Within PET-MAD-S 1.6 (machine-learned potential), WC-type NbN(11-20) (P-6m2, #187) (10.3 Å film) is found to have a surface energy of 3.32 J/m². Within r²SCAN, a neutral Ta vacancy in TaNbO5 (Immm) (42-atom cell, from the pure elements) (remark: doubtful) is found to have a formation energy of 18.30 eV. Within PBE, GaInAsBi(11-20) (R3m, #160) (6.7 Å film) is found to have an ionization potential of 4.47 eV. Within PBE, the point defect Pb_Ga in zinc-blende GaN (1 in 16) is found to have a lattice constant a of 4.606 Å, a mean distance from the doped site to its 4 nearest neighbours of 2.252 Å and a change in volume per atom of 3.784 %. Al substituting for Ge in A15 Nb3Ge (Pm-3n) (1 in 8) was studied in r²SCAN, where its substitution energy equals 0.41 eV. The (101) surface of ThCr2Si2-type SrCo2P2 (I4/mmm) (10.6 Å film) was studied in PBEsol, where its surface energy equals 1.31 J/m². Within r²SCAN, Sn5C4Ge(11-20) (R3m, #160) (3.7 Å film) is found to have an electron affinity of 4.16 eV. zinc-blende CuBr was studied in PET-MAD-S 1.6+D3(BJ) (machine-learned potential), where its highest zone-centre vibration of the computed cell equals 179.5 cm⁻¹. The point defect V_Ge^{×} (site 1 of 2) in HfGe2SiO8 (P2, #3) (24-atom cell) was studied in PBE, where its net spin moment of the cell equals 4 μB and its largest spin moment on one atom equals 0.492 μB. Within PBEsol, the point defect S_i^{×} in Zn3SSeTe (P3m1, #156) (36-atom cell, from the pure elements) is found to have a formation energy of 1.24 eV. tetragonal double perovskite Sr2GaSbO6 was studied in WC, where its calculated band gap equals 1.37 eV. In experiments on Sr2GaSbO6 (I4/m), the band gap is 3.83 eV (B-site ordered tetragonal double perovskite, powder, 300 K, diffuse reflectance). A (11-20) film of InAl2N3 (about 10 Å thick (on the ordered crystal's own axes), with Y for the outermost In) was studied in HSE06@PBE, where its calculated smallest direct gap equals 2.516 eV.